Formula  Symmetry  System  Functional  Result  experiment
monoclinic ScHOSe  P21/m  -  DFT-LDA  calculated smallest direct gap 1.732 eV  -
rhombohedral BeCdHg3S5  R3m  -  DD-PBE0  calculated smallest direct gap 0.978 eV  -
rhombohedral antimony(III) sulfide  R-3m  -  DFT-LDA  calculated smallest direct gap 0.431 eV  Sb2S3 (Pnma): smallest direct gap = 1.72 eV (single crystal, optical absorption)
tetragonal Sr2HfO3F2  P4/nmm  -  hybrid DFT (HSE06)  calculated smallest direct gap 5.715 eV  -
cubic Rb2LiBiCl6  Fm-3m  -  evGW0@r²SCAN  calculated smallest direct gap 6.447 eV  -
Cd3Al2O6  I4/mmm  at 6 GPa  hybrid DFT (HSE06)  calculated smallest direct gap 2.423 eV  -
hexagonal BaPdO3  P63mc  -  PBE0  calculated smallest direct gap 4.265 eV  -
AlB2PAs2  Imm2  +1.2% uniaxial strain along [010]  hybrid DFT (HSE06)  calculated smallest direct gap 1.980 eV; energy relative to the unstrained cell 1.596 meV/atom; uniaxial stress, positive in tension 2.729 GPa  -
orthorhombic tin monotelluride  Pnma  -  hybrid DFT (HSE06)  calculated smallest direct gap 0.984 eV  SnTe (Fm-3m): band gap = 0.2 eV
rhombohedral CdHgS2  R3m  -  hybrid DFT (HSE06)  calculated smallest direct gap 1.101 eV  -
rock-salt barium monotelluride  Fm-3m  under biaxial strain of +1.5% in the (001) plane, other dimensions fixed  DFT (r2SCAN)  calculated smallest direct gap 2.391 eV  -
rhombohedral CsBiTe2  R3m  -  M05  calculated smallest direct gap 2.966 eV  -
tetragonal NaLi3Te2  P-4m2  -  HSEsol  calculated smallest direct gap 3.241 eV  -
rhombohedral InAl3PSb3  R3m  uniaxially strained by -2% along [11-20]  hybrid DFT (HSE06)  calculated smallest direct gap 0.935 eV; energy relative to the unstrained cell 3.229 meV/atom; uniaxial stress, positive in tension -1.837 GPa  -
cubic Ge3P4  P-43m  -  hybrid DFT (HSE06)  calculated smallest direct gap 0.852 eV  -
monoclinic YBS3  C2/m  +1.5% equibiaxial strain in (001)  DD-RSH-CAM  calculated smallest direct gap 2.796 eV  -